Computed values

trigonal Au2 Ga1 Sc1 Se4 [P-3m1] by SevenNet-0 (machine-learned potential) => VRH shear modulus G 10.78 GPa, polycrystalline Young's modulus (Hill) 30.26 GPa, elastic stiffness c11 57.40 GPa, elastic stiffness c12 26.08 GPa, elastic stiffness c13 48.31 GPa, elastic stiffness c33 212.8 GPa
Zr2TiSiO8 [Cmmm], -3% uniaxial strain along [100] by PBE => longest Si–X distance (X = first-shell neighbor) 1.876 Å, average Poisson strain 0.700 %
WMoS4 [R3m], +3% biaxial strain in the (0001) plane by GFN1-xTB (tight binding) => theoretical direct gap E$_{g}$,dir 0.897 eV [experimental value: unstrained Mo0.5W0.5S2 (alloy, P63/mmc): smallest direct gap 1.86 eV (300 K, A exciton transition energy, exciton binding not added)]
Sr2HfTiO6 [Amm2] by PBEsol (remark: without LO-TO splitting) => highest-frequency Γ mode without LO–TO splitting 781 cm⁻¹
orthorhombic Ge1 O8 Si1 Sn2 [Imm2] by SCAN (remark: doubtful: it includes the strain energy of another functional's geometry) => formation energy -2.08 eV/atom
In5GaP6 [P3m1] by PBE => crystal density 4.501 g/cm3, average nearest-neighbor distance 2.528 Å, lattice parameter along the a axis 4.153 Å, lattice constant c 20.50 Å, mean distance between the phosphorus site and the 4 closest atoms 2.550 Å
orthorhombic C2 Nb1 Si2 Ti3 [Pmm2], biaxially strained by -0.5% in the (010) plane by optB88-vdW => mean density of states in a window of roughly ±0.2 eV centred on E$_{F}$ 0.674 states/eV per atom, strain energy E$_{s}$ 0.518 meV atom⁻¹, direction-averaged in-plane stress σ$_{ip}$ (positive for tension) -1.520 GPa
monoclinic ordered Sn$_{0.25}$Si$_{0.75}$S$_{2}$ [C2] by PW91 => theoretical electronic band gap 2.22 eV
orthorhombic Pb2 Se3 Sn1 [Cmmm] by PET-OMAD-S (machine-learned potential) => formation energy -0.50 eV/atom
greenockite (CdS), biaxially strained by -1.5% in the (0001) plane by PBE (remark: doubtful) => orientationally averaged electronic relative permittivity ε$_{r}$,∞ 6.183, directionally averaged long-wavelength refractive index 2.486 [experimental value: unstrained CdS (greenockite, P63mc): refractive index 2.5; unstrained CdS (wurtzite, P63mc): electronic permittivity 5.32 (298 K)]
rhombohedral K3 S3 Sb1 [R3c] by PBEsol => electron effective mass 1.09 m₀
orthorhombic Mg7 Pb1 Se6 Te2 [Amm2] by PBE+D3(BJ)+U => hole conductivity effective mass (directional harmonic mean) 1.907 m₀
AlTaO4 [P-4m2], at 3 GPa by MACE-MPA-0 (machine-learned potential) => volume 10.0 Å³ per atom [experimental value: AlTaO4 (C2/m) at ambient pressure: volume 11.73 Å³/atom (diffraction)]
ferroelectric LiNbO$_{3}$ [R3c], under uniaxial strain of -0.5% in the [11-20] direction by PET-OMAD-S (machine-learned potential) => strain energy E$_{s}$ 0.159 meV atom⁻¹, uniaxial stress (+ tensile, − compressive) -0.944 GPa
trigonal C2 In1 V1 [P3m1], under uniaxial strain of +1% in the [0001] direction by PET-MAD-S 1.6 (machine-learned potential) => strain energy E$_{s}$ 0.673 meV atom⁻¹, uniaxial stress (+ tensile, − compressive) 1.626 GPa
γ-MgH$_{2}$ [Pbcn] by GW (G0W0 from PBEsol) => theoretical direct gap E$_{g}$,dir 5.613 eV